Compound & Space group & Case & Method & Result & experimental value \\
\hline
CaZn & Pnma & - & PBEsol & formation energy -0.22 eV per atom & - \\
CsZnCdBO3Cl2 & No. 146 & at 1.5 GPa & r²SCAN & average volume per atom 23.7 Å³ per atom & - \\
C3H6N8 & No. 2 & at 0.5 GPa & PET-OMAD-S+D3(BJ) (machine-learned potential) & average volume per atom 8.0 Å³ per atom & C3H6N8 (P-1) at ambient pressure: volume = 8.57 Å³/atom (150 K, diffraction) \\
CuCNS & P63mc & +2.25% shear strain between [0001] and [11-20] & r²SCAN & harmonic average of the effective mass of holes over crystal directions 0.790 mₑ; energy difference ΔE with respect to the unstrained lattice 0.210 meV/atom; shearing stress 0.183 GPa & - \\